formula	space group	case	theory	remark	result	experiment
PtPd6Cu	No. 123	neutral copper antisite on the platinum site, 32-atom host supercell, chemical potentials taken from the elemental phases	PET-OMAD-S (machine-learned potential)	-	energy of formation -0.14 eV	-
K2Mg2CuAgSe4	P-1	-	PET-OMat-S (machine-learned potential)	-	mean atomic volume 28.0 A^3/atom	-
ZnCdTe2	No. 160	silver-for-zinc substitution, 1 of 7 replaced	r²SCAN	-	calculated largest spacing between adjacent energy levels near the Fermi level 1.289 eV; calculated energy separation between the highest filled and lowest empty states 0.000 eV	-
Ba2SrS3	-	(100) film, approximately 11 Å thick, {110} in cubic notation, with radium replacing the outermost barium	HSE06	-	calculated Eg^dir 2.628 eV	-
HfZr2NbN4	No. 166	-	r²SCAN	-	formation enthalpy -1.73 eV/atom	-
NbVP	P31m	Mn substituting for V, 1 in 9	r²SCAN	-	a-axis lattice constant 6.543 Å; c 3.341 Å; average bond length at the dopant site (12 nearest neighbors) 2.694 Å; change in cell volume per atom -0.774 %	-
geikielite (magnesium metatitanate)	-	sodium-for-magnesium substitution, 1 of 8 replaced	HSE06	doubtful: it includes the strain energy of another functional's geometry	substitution energy 5.42 eV	-
KNaEuNbO5	P4/nmm	(100) surface, 11.3 Å film	GGA-PBEsol	-	surface energy γ 0.74 J/m2	-
VF3	Pnma	-	r2SCAN+rVV10	-	mean atomic volume 12.2 A^3/atom	VF3 (R-3c): volume = 12.95 Å³/atom (diffraction)
La3Co2Si2N3 (100) surface	No. 139	5.7-Å-thick slab	GGA-PBEsol	-	N(E) within ~0.2 eV of EF 0.603 states/eV per atom	-
Ca2BiO4	No. 227	neutral bismuth monovacancy, 56-atom host supercell	HSEsol	-	N(E) within ~0.4 eV of EF 0.177 states/eV per atom	-
W3Si4 (100) surface	No. 139	4.8-Å-thick slab	r²SCAN	-	electron work function 4.64 eV	-
Ni3AuZn2 (110) surface	No. 123	7.9-Å-thick slab	AM05	-	N(E) within ~0.2 eV of EF 0.534 states/eV per atom	-
FrNa2LiCu2P2	No. 12	-	BEEF-vdW	doubtful: it includes the strain energy of another functional's geometry	formation enthalpy -0.37 eV/atom	-
Co4Cu (0001) surface	No. 166	10.1-Å-thick slab	GGA-PBEsol	-	electron work function 5.19 eV	-
Sn2Ge2BSi7	No. 1	intermediate pair	r2SCAN-L	doubtful: it includes the strain energy of another functional's geometry	defect pairing energy (negative when pairing is favourable) 0.257 eV	-